{"compound": "vanadium cobalt silicide VCoSi", "space_group": "Pnma", "method": "r2SCAN", "formation energy [eV/atom]": -0.55}
{"compound": "Ca5Sn2Bi intermetallic", "space_group": "I4/mcm", "method": "r2SCAN", "formation energy [eV/atom]": -0.86}
{"compound": "CuNb2Se4S2", "space_group": "C2/m", "method": "r²SCAN+rVV10", "formation energy [eV/atom]": -0.76}
{"compound": "cesium rubidium manganese hydride Cs2RbMnH6", "space_group": "I4/mmm", "method": "r2SCAN", "formation energy [eV/atom]": -0.21}
{"compound": "Ba12Pd6Sn", "space_group": "Im-3", "method": "r2SCAN", "formation energy [eV/atom]": -0.49}
{"compound": "Ti2Ag", "space_group": "I4/mmm", "method": "B3LYP", "formation energy [eV/atom]": -0.04, "experimental value": "formation enthalpy -6.901 kJ/mol (powder, direct synthesis calorimetry)"}
{"compound": "Y4RhBr5", "space_group": "C2/m", "method": "r²SCAN+rVV10", "formation energy [eV/atom]": -1.64}
{"compound": "silver rhodium vanadium selenide Ag2RhV2Se6", "space_group": "P-1", "method": "r2SCAN", "formation energy [eV/atom]": -0.59}
{"compound": "K8I3Cl4", "space_group": "C2/m", "method": "r²SCAN+rVV10", "formation energy [eV/atom]": -1.83}
{"compound": "copper magnesium tin oxide CuMg30SnO32", "space_group": "P4/mmm", "method": "r2SCAN", "formation energy [eV/atom]": -2.80}
{"compound": "Ca6Ge2N", "space_group": "Fm-3m", "method": "r2SCAN", "formation energy [eV/atom]": -0.76}
{"compound": "NH4CoCl3", "space_group": "P1", "method": "r²SCAN+U+rVV10", "formation energy [eV/atom]": -0.81}
{"compound": "Cs5Re2N6", "space_group": "C2/c", "method": "r²SCAN+rVV10", "formation energy [eV/atom]": -0.46}
{"compound": "cobalt antimonide CoSb3", "space_group": "Im-3", "method": "revTPSS", "formation energy [eV/atom]": -0.20, "experimental value": "formation enthalpy -66 kJ/mol, or -0.17 eV/atom (298 K, thermochemical tables)"}
{"compound": "scandium tantalum chloride ScTa6Cl18", "space_group": "R-3", "method": "r2SCAN", "formation energy [eV/atom]": -1.69}
{"compound": "Ba4AuAsI2", "space_group": "P2/m", "method": "r²SCAN+rVV10", "formation energy [eV/atom]": -1.44}